Calculated properties

Calculations on orthorhombic Hg₃PbS₂Se₂ in Cmm2, no. 35 with MS2 yield a V/N of 27.9 Å³/atom. Calculations on ScZnBi in I4/mmm with r2SCAN-L yield a calculated band-gap energy of 0.00 eV. Calculations on TiFeNi2 in I4/mmm with PET-OMat-S (machine-learned potential) yield an enthalpy of formation of -0.30 eV per atom. Calculations on monoclinic CrPt₅ in Pm, no. 6 (ε = +2.4% along [010], all other strain components zero) with DFT (PBEsol) yield a magnetic moment of 0.00 Bohr magnetons per atom. With DFT (PBEsol), we obtain for tetragonal Ti₃Fe₄ in I4/mmm, no. 139 (remark: doubtful) a V/N of 12.7 Å³/atom. With DFT (PBEsol), we obtain for monoclinic KMgCuSe₂ in P2/c, no. 13 (same cell size and shape as KMgCuS₂) an effective mass of electrons of 0.57 m0. Calculations on CaMgGe2P4 in I-4 (on the lattice of CaMgSi2P4) with DD-RSH-CAM yield a calculated band-gap energy of 1.41 eV. Calculations on Mg2HgZnS4 in Cm (+3% biaxial strain in the (010) plane) with r2SCAN meta-GGA yield a strong-absorption onset (α = 10 μm⁻¹) of 2.845 eV, a reflectance R at λ = 589 nm of 19.73 %, a 589 nm refractive index of 2.585, an absorption index k at 589 nm of 0.173, a 193 nm refractive index of 2.402 and an absorption index k at 193 nm of 1.501. Calculations on tetragonal LaVO₄ in I4₁/amd, no. 141 with CHGNet 0.3.0 (machine-learned potential) yield a V/N of 15.6 Å³/atom. Experimentally, LaVO4 (P21/c) has a volume of 13.91 Å³/atom (diffraction). Calculations on FeCoNi3 in Imm2 with DFT (PBEsol) yield a lattice parameter along the a axis of 2.448 Å, a b-axis lattice constant of 3.510 Å, a c-axis lattice parameter of 12.27 Å, a D_calc of 9.164 g/cc and a nearest-neighbor distance averaged over all atoms of 2.434 Å. Calculations on Ba4CoNi3Ga8 in Cm with r2SCAN+rVV10 yield a density of electronic states g(E) within roughly 0.4 eV on either side of the Fermi level of 0.601 states/eV per atom. Calculations on C12H4N2S2 in P-1 with SG4 yield a calculated min. direct gap of 0.420 eV. With DFT (PBEsol), we obtain for trigonal PtCo₄Ni in P3m1, no. 156 an enthalpy of formation of 0.05 eV per atom. Calculations on tetragonal CdZn₂HgTe₄ in I-4, no. 82 with HSE06 hybrid DFT yield a D_calc of 6.196 g/cc, a nearest-neighbor distance averaged over all atoms of 2.709 Å, a lattice parameter along the a axis of 6.362 Å, a c-axis lattice parameter of 12.64 Å and a ⟨d⟩ from the Te site to its 4 NNs of 2.751 Å. Calculations on rhombohedral Cu₅Ge in R32, no. 155 (ε = +1.5% along [11-20], all other strain components zero) with HSE06 hybrid DFT yield a density of electronic states g(E) within roughly 0.2 eV on either side of the Fermi level of 0.234 states/eV per atom, a strain energy Es of 1.527 meV per atom and a uniaxial stress (tension positive) of 2.463 GPa. With BEEF-vdW, we obtain for Hf₂CS MAX phase in P6₃/mmc, no. 194 (-2% biaxial strain parallel to (0001)) a V/N of 14.6 Å³/atom. Calculations on monoclinic Ba₂Li₄Sn₂SeS₅Te₂ in Cm, no. 8 with r2SCAN meta-GGA yield a calculated band-gap energy of 2.05 eV. Calculations on Hg4SSe2Te in R3m (+1.5% biaxial strain in the (10-10) plane) with Stillinger-Weber (force field) yield a strain energy Es of 2.897 meV per atom and a mean in-plane stress (negative in compression) of 1.080 GPa. With MACE-MPA-0 (machine-learned potential), we obtain for CoAg6Al in P4/mmm (+2.25% biaxial strain in the (001) plane) a V/N of 16.9 Å³/atom. With HSE06 hybrid DFT, we obtain for VTe in Cmcm (+2% biaxial strain in the (001) plane, other dimensions held) a calculated band-gap energy of 0.45 eV. With SevenNet-l3i5 (machine-learned potential), we obtain for cubic PuNi₃ in Pm-3m, no. 221 (remark: without LO-TO splitting) an ω_max(Γ) of 228 cm-1. Calculations on trigonal Nb₆PdGa in P-3, no. 147 with MACE-MPA-0 (machine-learned potential) yield a V/N of 17.5 Å³/atom. Calculations on tetragonal Mg₃Pt₄Ga in P4/mmm, no. 123 with optB88-vdW+SOC yield a density of electronic states g(E) within roughly 0.2 eV on either side of the Fermi level of 0.268 states/eV per atom. Calculations on rhombohedral Na₂ZrSeO₆ in R-3, no. 148 (+1% biaxial strain parallel to (0001)) with HSE06 hybrid DFT yield an out-of-plane strain ε⊥ for the (0001) orientation of -0.682 %.